First-principles data

orthorhombic PdS2 in Pbca was studied in PBE0, where its computed E_gap equals 2.45 eV. Experimentally, PdS2 (Pbca) has a band gap of 0.7 eV.
Within B3LYP, scheelite-type BaMoO4 in I41/a is found to have an E_form of -2.79 eV/atom. Measurements on it find a formation enthalpy of -370 kcal/mol (298 K).